DFT results

## PbBr4 (P-1, No. 2)
r²SCAN+rVV10 results
volume: 33.1 Å³/atom

## Na2SnTeO6 (P21/c)
r²SCAN+rVV10 results
volume: 11.3 Å³/atom
measured: volume = 11.35 Å³/atom (diffraction)

## CoPt4CuAl2 (P4/mmm)
DFT-r2SCAN results
volume: 13.8 Å³/atom

## NdCdSn (Pnma)
DFT-r2SCAN results
volume: 26.6 Å³/atom

## rhombohedral perovskite AlLaO3
DFT-r2SCAN results
volume: 10.9 Å³/atom
measured: volume = 11.05 Å³/atom (diffraction)

## alpha-V2Sr2O7
DFT-r2SCAN results
volume: 14.5 Å³/atom
measured: V2Sr2O7 (P41): volume = 14.50 Å³/atom (diffraction)

## Tl2Zr3P2 (P-3m1, No. 164)
r²SCAN+rVV10 results
volume: 21.9 Å³/atom

## A-type Pr2O3 (P-3m1)
DFT-r2SCAN results
volume: 16.0 Å³/atom
measured: Pr2O3 (P321): volume = 15.40 Å³/atom (diffraction)

## SrRh2 (Fd-3m)
DFT-PBE results
volume: 19.4 Å³/atom

## MgRhF5 (C2/c)
DFT-r2SCAN results
volume: 12.2 Å³/atom

## LaPt3B (P4mm)
DFT-r2SCAN results
volume: 16.8 Å³/atom

## MgIBr (P-3m1, No. 164)
DFT-r2SCAN results
volume: 32.0 Å³/atom

## CuSrSb (P63/mmc, No. 194)
r²SCAN+rVV10 results
volume: 25.7 Å³/atom

## BaRh2Ge2 (I4/mmm)
DFT-PBE results
volume: 21.6 Å³/atom

## CrFeK4O8 (Pmn21, No. 31)
r²SCAN+U results
volume: 16.4 Å³/atom

## L12 AlZr3
DFT-r2SCAN results
volume: 21.0 Å³/atom
measured: volume = 21.18 Å³/atom (diffraction)

## TiOBr2 (C2, No. 5)
r²SCAN+rVV10 results
volume: 21.7 Å³/atom

## CoYSi (Pnma, No. 62)
r²SCAN+rVV10 results
volume: 16.6 Å³/atom

## 1T-Nb2CS2 (P-3m1)
r²SCAN+rVV10 results
volume: 16.1 Å³/atom
measured: volume = 15.82 Å³/atom (diffraction)

## FeMnSr2O6 (P4/mmm, No. 123)
r²SCAN+U results
volume: 11.2 Å³/atom

## TlAcSi (Imma, No. 74)
DFT-r2SCAN results
volume: 28.3 Å³/atom

## HfV2Ru5Ge2 (R-3m)
DFT-r2SCAN results
volume: 14.0 Å³/atom

## NaCl-type RaSe
r²SCAN+rVV10 results
volume: 39.4 Å³/atom

## NiZr3 (Cmcm, No. 63), nonmagnetic calculation
DFT-r2SCAN results
volume: 20.0 Å³/atom

## AuCoO2 (R-3m, No. 166)
DFT-r2SCAN results
volume: 10.9 Å³/atom

## Cd2HgF6 (P-3m1, No. 164)
r²SCAN+rVV10 results
volume: 13.3 Å³/atom

## CuY2P2I (R3m, No. 160)
r²SCAN+rVV10 results
volume: 23.6 Å³/atom

## Au3P2 (P6/mmm, No. 191)
DFT-r2SCAN results
volume: 26.8 Å³/atom

## AgGeSb2Te5 (P3m1, No. 156)
r²SCAN+rVV10 results
volume: 29.3 Å³/atom

## Be4Sr3N4Te (I4/mcm, No. 140)
DFT-r2SCAN results
volume: 15.1 Å³/atom

## Bi3Ni11As10 (P21/m, No. 11)
DFT-r2SCAN results
volume: 16.1 Å³/atom

## BaNa2CsH5 (C2, No. 5)
DFT-r2SCAN results
volume: 20.5 Å³/atom